Within PET-OMat-S (machine-learned potential), RuCoNi2Si8 in Cmmm is found to have a ΔEf of -0.38 eV per atom.
Within DFT-PBE, MnRuPtPd in Pmmm (remark: not the ground state) is found to have a ΔEf of -0.04 eV per atom.
Within DFT (LDA), AgGaSSe in R3m, No. 160 is found to have a ΔEf of -0.05 eV per atom.
Within DFT-PBE, Ta₃MoSi₄ in Pm, No. 6 is found to have a ΔEf of -0.36 eV per atom.
Within PET-OMat-S (machine-learned potential), TaMo₅N₆ in P6̄m2, No. 187 is found to have a ΔEf of -0.52 eV per atom.
GeBi3SbTe7 in P3m1 was studied in DFT (LDA) (remark: doubtful: it includes the strain energy of another functional's geometry), where its ΔEf equals -0.15 eV per atom.
Cu₃Sn₄O₁₂ in Im3̄, No. 204 was studied in r2SCAN+rVV10 (remark: doubtful: it includes the strain energy of another functional's geometry), where its ΔEf equals -1.48 eV per atom.
ordered Au₃Ga₀.₅Al₀.₅F₆ in R3̄m, No. 166 was studied in revPBE (remark: doubtful: it includes the strain energy of another functional's geometry), where its ΔEf equals -1.22 eV per atom.
Within DFT (LDA), LaY in P6̄m2, No. 187 is found to have a ΔEf of 0.05 eV per atom.
Zr₃Mo₂AlN₆ in P3m1, No. 156 was studied in SevenNet-l3i5 (machine-learned potential), where its ΔEf equals -0.90 eV per atom.
Within DFT-PBEsol, PdNiSi in F4̄3m, No. 216 is found to have a ΔEf of -0.19 eV per atom.
Within PBE+D3(BJ), HfTiSn₃S₅Se₅ in P3m1, No. 156 is found to have a ΔEf of -0.81 eV per atom.
TaFeGe in P6̄2m, No. 189 was studied in DFT-PBEsol, where its ΔEf equals -0.37 eV per atom.
YScInN₃ in P3̄m1, No. 164 (ordered, space group P3̄m1, 33% unlike pairs) was studied in PET-OMat-S (machine-learned potential), where its ΔEf equals -1.13 eV per atom.
GaNO₄ in P3₂21, No. 154 was studied in SevenNet-l3i5 (machine-learned potential), where its ΔEf equals -0.53 eV per atom.
Sc₂Ge₂S₅ in P3̄m1, No. 164 was studied in PBE+D2, where its ΔEf equals -1.16 eV per atom.
Within DFT-PBE, ordered VSi₀.₅Ge₁.₅ in Amm2, No. 38 is found to have a ΔEf of -0.18 eV per atom.
HoCoIn in Pnma, No. 62 was studied in DFT-PBE, where its ΔEf equals -0.31 eV per atom.
ordered SrHf₀.₅Zr₀.₅O₃ in Fm3̄m, No. 225 was studied in DFT-PBEsol, where its ΔEf equals -3.36 eV per atom.
Experimentally, VO2 (P42/mnm) has a formation enthalpy of -713 kJ/mol, or -2.46 eV/atom (tetragonal). Within DFT-PBEsol, rutile VO₂ in P4₂/mnm, No. 136 (remark: doubtful: it includes the strain energy of another functional's geometry) is found to have a ΔEf of -2.46 eV per atom.
Within optB86b-vdW, Pb3Ge7C2 in Cm is found to have a ΔEf of 0.56 eV per atom.
Experimentally, Sc5Pb3 (P63/mcm) has a formation enthalpy of -490.4 kJ/mol (high-temperature direct synthesis calorimetry). Within DFT (r2SCAN), Sc₅Pb₃ in P6₃/mcm, No. 193 (remark: doubtful: it includes the strain energy of another functional's geometry) is found to have a ΔEf of -0.62 eV per atom.
Mg₆SSe₅ in Cm, No. 8 was studied in DFT-PBE, where its ΔEf equals -1.29 eV per atom.
Within DFT-PBE, Li₂MgPb in P6₃/mmc, No. 194 is found to have a ΔEf of -0.24 eV per atom.
Within DFT-PBE, tetragonal SrSnO₃ is found to have a ΔEf of -2.19 eV per atom.
Within RPBE, TiNbO₄ in P4̄m2, No. 115 (remark: doubtful: it includes the strain energy of another functional's geometry) is found to have a ΔEf of -2.61 eV per atom.
WPb₂ in P6₂22, No. 180 was studied in DFT-PBEsol (remark: doubtful: it includes the strain energy of another functional's geometry), where its ΔEf equals 1.09 eV per atom.
Within DFT-PBE, MgZn2Se3 in P3m1 is found to have a ΔEf of -0.88 eV per atom.
Within PET-OMAD-S (machine-learned potential), ordered SnS₀.₂₅Se₀.₂₅Te₀.₅ in C2/m, No. 12 is found to have a ΔEf of -0.36 eV per atom.
Cu3Ag3Sn2 in R3m was studied in DFT-PBE, where its ΔEf equals 0.10 eV per atom.
Within PET-OMat-S (machine-learned potential), ordered Sc₀.₅In₀.₅N in Cm, No. 8 is found to have a ΔEf of -0.82 eV per atom.
Eu₂Au₂Al in P4/mbm, No. 127 was studied in PBE+U, where its ΔEf equals -0.57 eV per atom.